First-principles data

| compound | space group | system | measured | method | remark | result |
|---|---|---|---|---|---|---|
| CsTeO2F | #8 | - | - | r2SCAN+rVV10 | - | energy of formation -1.8 eV/atom |
| ScGaS3 | P31c | (10-12) surface | - | r2SCAN+rVV10 | perhaps lowered by a distortion | surface energy 0.8 J/m2 |
| Zr2HfCN2 | #71 | - | - | r2SCAN | - | density 9.07 g/cm³; energy above competing phases 4 meV/atom; cohesive energy 7.52 eV/atom; states at Fermi level 0.26 per eV per atom |
| PbPd3 | #221 | - | density = 13.32 g/cm³ (zvyagintsevite) | PBEsol | - | density 13.29 g/cm³; states at Fermi level 0.20 per eV per atom |
| InLa3O6 | #14 | - | - | r2SCAN | - | electronic permittivity 4.39; lowest optical vibration at Γ 58 cm⁻¹; highest vibration at Γ, with the longitudinal shift 595 cm⁻¹ |
| NiHfGe | #62 | - | - | r2SCAN | - | energy of formation -0.8 eV/atom |
| Al4CoSr | #51 | (1 0 2) surface, spin-unpolarized | - | r2SCAN | - | work function 3.5 eV |
| Sr12AgTl11Br24Cl12 | #8 | - | - | r2SCAN+rVV10 | - | density 4.85 g/cm³; energy above competing phases 63 meV/atom; cohesive energy 3.66 eV/atom |
| ordered HfTe0.5Se1.5 | #12 | - | - | HSE06 | - | calculated band gap 0.8 eV |
| CuSe2O6 | #9 | - | - | r2SCAN+U+rVV10 | - | density 3.88 g/cm³; energy above competing phases 65 meV/atom |
| BiVO4 | P21/c | - | BiVO4 (pucherite, Pbcn): density = 6.57 g/cm³ | r2SCAN | - | density 6.05 g/cm³; cohesive energy 5.15 eV/atom |
| Ta4CN3 | #194 | (10-12) surface | - | r2SCAN | - | surface energy 2.9 J/m2 |
| CaSrBa2Li2Si2N6 | #15 | - | - | HSE06 | - | calculated least direct gap 2.77 eV |
| Zr3Y4N8 | #213 | - | - | r2SCAN | - | bulk modulus 175 GPa |
| Sn2Ti6O | #164 | (10-11) surface | - | r2SCAN | - | surface energy 1.7 J/m2 |
| CdCu2Ge4S10 | #122 | - | - | HSE06 | - | calculated least direct gap 2.40 eV; calculated band gap with spin-orbit coupling 2.39 eV |
| Ti2RuCu | P4/mmm | - | - | r2SCAN | - | shear modulus 58 GPa; Young's modulus 158 GPa |
| LiTlBaMgMoO12P2 | #147 | - | - | r2SCAN+rVV10 | - | density 4.98 g/cm³; energy above competing phases 67 meV/atom; cohesive energy 5.33 eV/atom |
| AlRh4VMg2 | #227 | face: (1 1 1) | - | r2SCAN | - | mean surface energy of the equilibrium shape 2.02 J/m²; flatness of the equilibrium shape 1; elongation of the equilibrium shape 1; sphericity of the equilibrium shape 0.94; formation energy of a 5 nm particle -0.474 eV per atom; share of the equilibrium shape on {111} 4 % |
| ZrSc7As8 | #225 | - | - | r2SCAN | - | volume 20 Å³/atom |
| BaCo3N2 | P-3m1 | - | - | r2SCAN | - | volume 18 Å³/atom |
| IrCo3Mn2Si2 | #224 | - | - | r2SCAN | - | largest atomic moment 3.28 μB; magnetisation 1.25 T; size of the spin polarisation at Fermi level 100 %; lead of parallel spins over the best other order 145 meV per magnetic atom |
| CsNdZnTe3 | Cmcm | - | volume = 36.83 Å³/atom (153 K, diffraction) | r2SCAN | - | volume 39 Å³/atom |
| OII-HfO2 | - | - | HfO2 (P21/c): shear modulus = 109.2 GPa (powder, sonic resonance at room temperature), Young's modulus = 283.6 GPa (powder, sonic resonance at room temperature) | r2SCAN | - | shear modulus 104 GPa; Young's modulus 275 GPa |
| WO3 | P4/nmm | - | WO3 (P21/c): density = 7.16 g/cm³ (specific gravity), cohesive energy = 2439.8 kJ/mol (enthalpy of atomisation at 298.15 K) | r2SCAN | - | density 6.90 g/cm³; energy above competing phases 10 meV/atom; cohesive energy 6.43 eV/atom |
| Nb3Ta4Te14 | #12 | - | - | r2SCAN+rVV10 | - | bulk modulus 41 GPa |
| WBi2O6 | #12 | - | - | r2SCAN+rVV10 | - | net moment 0.0 μB/atom |
| Sn2MgS3 | #62 | (0 0 1) surface | - | r2SCAN | - | ionization energy 5.9 eV |
| TaNS | P213 | - | - | r2SCAN+rVV10 | - | mean surface energy of the equilibrium shape 1.34 J/m²; flatness of the equilibrium shape 1; elongation of the equilibrium shape 1; sphericity of the equilibrium shape 0.94; formation energy of a 5 nm particle -1.046 eV per atom |
| AgCaP | #194 | - | - | PBEsol | - | bulk modulus 70 GPa |
| WKO3 | #201 | - | - | r2SCAN+rVV10 | - | net moment 0.0 μB/atom |
| V4Ti2Ge3C4 | #187 | - | - | r2SCAN | - | net moment 0.0 μB/atom |